Calculated properties

With PBE+D3(BJ), we obtain for Sb4S3Se3 in Pm a unit cell dimension a of 11.13 Å, a cell parameter along the b axis of 3.917 Å and a cell length c of 11.50 Å.

Calculations on a niobium dopant on a hafnium site (site 1 of 2) in ordered Hf0.75Ti0.25N in Pmmm, no. 47 (substitution level 1/12) with r²SCAN yield a unit cell dimension a of 3.154 Å, a cell parameter along the b axis of 4.449 Å, a cell length c of 6.296 Å, a mean dopant–neighbour distance over the 6 closest atoms of 2.265 Å and a per-atom volume change ΔV/V_0 of -0.377 %.

With r²SCAN, we obtain for a substitutional platinum impurity (site 2 of 2) in 4H hexagonal silver (doped with 25% platinum) a unit cell dimension a of 2.832 Å, a cell length c of 9.559 Å, a mean dopant–neighbour distance over the 12 closest atoms of 2.853 Å and a per-atom volume change ΔV/V_0 of -4.298 %.

With PBEsol, we obtain for ordered In0.5Ga0.5N in Cm, no. 8 a unit cell dimension a of 12.33 Å, a cell parameter along the b axis of 3.347 Å, a cell length c of 5.840 Å, a crystal density of 6.621 g/cc, an average distance from each atom to its closest neighbor of 1.999 Å and an angle β between the conventional lattice vectors a and c of 117.8 °.

In the lab, NaTaO3 (perovskite type, Pnma) shows a density of 7.119 g/cm³ (X-ray cell volume). With r²SCAN, we obtain for NaTaO3 (sodium tantalate) in R-3, no. 148 a unit cell dimension a of 5.342 Å, a cell length c of 15.56 Å, a crystal density of 6.525 g/cc, an average distance from each atom to its closest neighbor of 2.006 Å and an average distance between Na and its 6 nearest neighbours of 2.404 Å.

Calculations on Ta5Ge3 in Fmmm with PBE yield a unit cell dimension a of 9.427 Å, a cell parameter along the b axis of 9.433 Å and a cell length c of 12.10 Å.

Calculations on P substituting for Te in TeS3 in Im-3m (1 in 8) with PBE yield a unit cell dimension a of 5.479 Å, a mean dopant–neighbour distance over the 6 closest atoms of 2.501 Å and a per-atom volume change ΔV/V_0 of -1.629 %.

Calculations on La substituting for Y in YTaO4 in P21 (1 in 4) with PBEsol yield a unit cell dimension a of 5.171 Å, a cell parameter along the b axis of 5.185 Å, a cell length c of 5.359 Å, a mean dopant–neighbour distance over the 7 closest atoms of 2.417 Å and a per-atom volume change ΔV/V_0 of 1.630 %.

With PBE, we obtain for Br substituting for I in a sheet of MgI2 (1 in 24) a unit cell dimension a of 4.188 Å, a vertical height h between the lowest and highest atoms of 3.416 Å, a mean dopant–neighbour distance over the 3 closest atoms of 2.740 Å and a per-atom area change ΔA/A_0 of -0.625 %.

Calculations on a niobium dopant on a titanium site in BaTiO3 (barium titanate) in Amm2, no. 38 (+0.5% (001) epitaxial strain, dopant fraction 1/6) with PBE yield a unit cell dimension a of 4.002 Å, a cell parameter along the b axis of 5.837 Å, a cell length c of 5.761 Å, a mean dopant–neighbour distance over the 4 closest atoms of 2.003 Å and a per-atom volume change ΔV/V_0 of -1.448 %.

Calculations on WMoTe4 in Pmn21 with PBE+D3(BJ) yield a unit cell dimension a of 3.484 Å, a cell parameter along the b axis of 6.295 Å, a cell length c of 13.39 Å, a crystal density of 8.934 g/cc, an average distance from each atom to its closest neighbor of 2.737 Å and a mean interlayer spacing ⟨d⟩ of 6.696 Å.

With PBEsol, we obtain for a sulfur dopant on a nitrogen site (site 5 of 6) in LaBN2 in P-1, no. 2 (substitution level 1/12) a unit cell dimension a of 6.455 Å, a cell parameter along the b axis of 6.957 Å, a cell length c of 7.981 Å, a mean nearest-neighbor distance d_NN of the dopant site of 1.823 Å and a per-atom volume change ΔV/V_0 of 3.691 %.

With PBEsol, we obtain for a platinum dopant on a cobalt site in CoP3 (cobalt triphosphide) in Im-3, no. 204 (substitution level 1/8) a unit cell dimension a of 7.699 Å, a mean dopant–neighbour distance over the 6 closest atoms of 2.341 Å and a per-atom volume change ΔV/V_0 of 2.382 %.

With PBE, we obtain for a sulfur dopant on an iodine site in Na3Cl2I in P-3m1, no. 164 (+2.4% biaxial strain in the (0001) plane (indexed on the ordered cell), 1 in 4) a unit cell dimension a of 4.328 Å, a cell length c of 10.04 Å, a mean dopant–neighbour distance over the 6 closest atoms of 3.002 Å and a per-atom volume change ΔV/V_0 of -1.023 %.

Calculations on a bismuth dopant on a selenium site in ordered Ta0.5Nb0.5SeTe in P-6m2, no. 187 (substitution level 1/8) with PBE+D3(BJ) yield a unit cell dimension a of 3.503 Å, a cell length c of 13.33 Å, a mean dopant–neighbour distance over the 3 closest atoms of 2.977 Å and a per-atom volume change ΔV/V_0 of 1.364 %.

Experiment gives LiNbO3 (R3c) a = 5.148, c = 13.863 Å (hexagonal axes). With PBE, we obtain for ferroelectric LiNbO3 in R3c a unit cell dimension a of 5.189 Å and a cell length c of 14.01 Å.

Calculations on a thin film exposing the (001) face of W2Mo (ca. 14 Å thick) with PBEsol yield a unit cell dimension a of 3.145 Å, an average distance from each atom to its closest neighbor of 2.674 Å and a vertical height h between the lowest and highest atoms of 12.24 Å.

With PBE, we obtain for Ga5AlN5P in P3m1, no. 156 a unit cell dimension a of 3.299 Å and a cell length c of 16.42 Å.

Calculations on an iodine dopant on a selenium site (site 3 of 3) in ordered TiSe1.5Te0.5 in P3m1, no. 156 (substitution level 1/12) with rev-vdW-DF2 yield a unit cell dimension a of 3.548 Å, a cell length c of 13.08 Å, a mean dopant–neighbour distance over the 3 closest atoms of 2.819 Å and a per-atom volume change ΔV/V_0 of 2.273 %.

With LDA, we obtain for ordered In0.5Al0.5P0.25As0.75 in Pm, no. 6 a unit cell dimension a of 5.756 Å, a cell parameter along the b axis of 4.078 Å, a cell length c of 8.182 Å and an angle β between the conventional lattice vectors a and c of 90.11 °.

With PBE, we obtain for In3GaP4 in R3m a unit cell dimension a of 4.136 Å and a cell length c of 40.57 Å.

Experimentally, SrRuO3 (Pnma) has a = 5.532, b = 7.849, c = 5.572 Å (synchrotron powder X-ray diffraction, on the paper's own axes) and a density of 6518 kg/m³, or 6.518 g/cm³ (orthorhombic perovskite). Calculations on orthorhombic SRO with PBE yield a unit cell dimension a of 5.588 Å, a cell parameter along the b axis of 7.928 Å, a cell length c of 5.605 Å, a crystal density of 6.332 g/cc, an average distance from each atom to its closest neighbor of 2.107 Å and a minimum atomic pair distance r_min of 2.010 Å.

Calculations on Hg substituting for Al (site 1 of 2) in rhombohedral Al4C3 in R-3m (1 in 16) with PBEsol yield a unit cell dimension a of 3.366 Å, a cell length c of 25.42 Å, a mean dopant–neighbour distance over the 4 closest atoms of 2.246 Å and a per-atom volume change ΔV/V_0 of 3.405 %.

Calculations on a 2D sheet of CdCl2 (cadmium chloride) with PBEsol yield a unit cell dimension a of 3.825 Å and a vertical height h between the lowest and highest atoms of 2.862 Å.

With PBE, we obtain for a (110) film of Fe3Al (about 8 Å thick) a unit cell dimension a of 4.071 Å, a cell parameter along the b axis of 5.758 Å, an average distance from each atom to its closest neighbor of 2.458 Å and a vertical height h between the lowest and highest atoms of 6.539 Å.

Calculations on a carbon dopant on a nitrogen site (next to 6 In) in YIn3N4 in Pm-3m, no. 221 (doped with 6.25% carbon) with r²SCAN yield a unit cell dimension a of 4.742 Å, a mean dopant–neighbour distance over the 6 closest atoms of 2.371 Å and a per-atom volume change ΔV/V_0 of 0.615 %.

Calculations on HfNbGa4 in Pmmm, no. 47 with PBE yield a unit cell dimension a of 2.926 Å, a cell parameter along the b axis of 4.071 Å and a cell length c of 8.745 Å.

With PBE, we obtain for a tellurium dopant on a selenium site in a sheet of ordered InSe0.5S0.5 (substitution level 1/9) a unit cell dimension a of 4.005 Å, a vertical height h between the lowest and highest atoms of 5.558 Å, a mean dopant–neighbour distance over the 3 closest atoms of 2.826 Å and a per-atom area change ΔA/A_0 of 0.781 %.

Calculations on a molybdenum dopant on a titanium site in TiNbCN in P3m1, no. 156 (substitution level 1/9) with LDA yield a unit cell dimension a of 2.983 Å, a cell length c of 5.209 Å, a mean dopant–neighbour distance over the 6 closest atoms of 2.132 Å and a per-atom volume change ΔV/V_0 of 0.069 %.

With PBE, we obtain for an oxygen dopant on a phosphorus site in Al2NP in Cm, no. 8 (-2.25% biaxial strain in the (10-10) plane (indexed on the ordered cell), 1 in 8) a unit cell dimension a of 6.045 Å, a cell parameter along the b axis of 3.411 Å, a cell length c of 5.664 Å, a mean dopant–neighbour distance over the 4 closest atoms of 2.034 Å and a per-atom volume change ΔV/V_0 of -1.599 %.

Calculations on MnFeSSe in Pmm2, no. 25 with rVV10 (remark: doubtful) yield a unit cell dimension a of 3.595 Å, a cell parameter along the b axis of 3.616 Å, a cell length c of 5.498 Å, a crystal density of 5.154 g/cc, an average distance from each atom to its closest neighbor of 2.264 Å and a mean interlayer spacing ⟨d⟩ of 5.498 Å.

When MoSe2 (R3m) is measured, a = 3.292, c = 19.392 Å (3R). When MoSe2 (P63/mmc) is measured, the density is 6.9 g/cm³. Calculations on rhombohedral molybdenum diselenide with rVV10 yield a unit cell dimension a of 3.360 Å, a cell length c of 19.60 Å, a crystal density of 6.600 g/cc, an average distance from each atom to its closest neighbor of 2.569 Å and a mean interlayer spacing ⟨d⟩ of 6.532 Å.